1. SrGaSiH (P3m1): PET-OMAD-S (machine-learned potential) shear modulus (VRH average) 38.74 GPa, E<sub>VRH</sub> 93.17 GPa, elastic tensor component C<sub>11</sub> 132.8 GPa, elastic tensor component C<sub>12</sub> 36.22 GPa, elastic tensor component C<sub>13</sub> 25.93 GPa, elastic tensor component C<sub>33</sub> 62.22 GPa
2. rhombohedral ordered GeS<sub>0.5</sub>Te<sub>0.5</sub> (R3m, rhombohedral), under biaxial strain of +0.5% in the (0001) plane: rev-vdW-DF2 shear modulus (VRH average) 21.78 GPa, E<sub>VRH</sub> 55.06 GPa, elastic tensor component C<sub>11</sub> 97.50 GPa, elastic tensor component C<sub>12</sub> 26.66 GPa, elastic tensor component C<sub>13</sub> 23.21 GPa
3. Be2TeS (P-4m2): DFT (PBEsol) shear modulus (VRH average) 50.38 GPa, E<sub>VRH</sub> 123.3 GPa, frequency of the highest optical mode at Γ in the computed cell 613.6 cm-1, excess enthalpy over a mechanical mixture of F-43m BeTe and F-43m BeS 99.03 meV/atom, Poisson's ratio from the Hill-averaged bulk and shear moduli 0.223, longitudinal wave velocity of the polycrystalline aggregate 5.862 km/s
4. hexagonal AlCNbW (P6<sub>3</sub>mc, hexagonal): MACE-MPA-0 (machine-learned potential) shear modulus (VRH average) 96.98 GPa, E<sub>VRH</sub> 247.4 GPa, elastic tensor component C<sub>11</sub> 318.9 GPa, elastic tensor component C<sub>12</sub> 145.9 GPa, elastic tensor component C<sub>13</sub> 121.9 GPa, elastic tensor component C<sub>33</sub> 254.1 GPa
5. cubic ordered Rb<sub>0.75</sub>K<sub>0.25</sub>Cl (Pm-3m, cubic): PET-OMAD-S (machine-learned potential) shear modulus (VRH average) 8.70 GPa, E<sub>VRH</sub> 22.25 GPa, frequency of the highest optical mode at Γ in the computed cell 128.8 cm-1, excess enthalpy over a mechanical mixture of Fm-3m KCl and Fm-3m RbCl 5.864 meV/atom, Poisson's ratio from the Hill-averaged bulk and shear moduli 0.278, longitudinal wave velocity of the polycrystalline aggregate 3.256 km/s [experiment: Rb0.75K0.25Cl (alloy, rock salt, Fm-3m): shear modulus 7.92 GPa (300 K, Hill average from single-crystal stiffnesses, resonance), Poisson's ratio 0.293 (300 K, Hill average from single-crystal stiffnesses, resonance), longitudinal speed of sound 3.203 km/s (300 K, Hill average from single-crystal stiffnesses, resonance)]
6. rock-salt potassium bromide, under 6 GPa: PET-OMAD-S (machine-learned potential) shear modulus (VRH average) 10.83 GPa, E<sub>VRH</sub> 30.00 GPa, elastic tensor component C<sub>11</sub> 105.2 GPa, elastic tensor component C<sub>12</sub> 12.63 GPa, elastic tensor component C<sub>44</sub> 1.41 GPa, Poisson's ratio from the Hill-averaged bulk and shear moduli 0.385 [experiment: KBr (Fm-3m) at ambient pressure: shear modulus 7.85 GPa, C12 5.6 GPa (single crystal, 298 K, adiabatic), C44 5.05 GPa (single crystal, 293 K, ultrasonic), Poisson's ratio 0.28 (polycrystal, 298 K); KBr (NaCl type, Fm-3m) at ambient pressure: C11 34.5 GPa (single crystal, 298 K); KBr (cubic, Fm-3m) at ambient pressure: Young's modulus 26.9 GPa (single crystal)]
7. NaTl-type LiCd (Fd-3m): PET-OMAD-S (machine-learned potential) shear modulus (VRH average) 17.38 GPa, E<sub>VRH</sub> 45.77 GPa, elastic tensor component C<sub>11</sub> 48.99 GPa, elastic tensor component C<sub>12</sub> 38.01 GPa, elastic tensor component C<sub>44</sub> 35.67 GPa, Poisson's ratio from the Hill-averaged bulk and shear moduli 0.317
8. tetragonal Co<sub>2</sub>RhTa (P4/mmm, tetragonal): PET-OMat-S (machine-learned potential) shear modulus (VRH average) 134.6 GPa, E<sub>VRH</sub> 340.2 GPa, elastic tensor component C<sub>11</sub> 367.8 GPa, elastic tensor component C<sub>12</sub> 196.8 GPa, elastic tensor component C<sub>13</sub> 172.5 GPa, elastic tensor component C<sub>33</sub> 344.6 GPa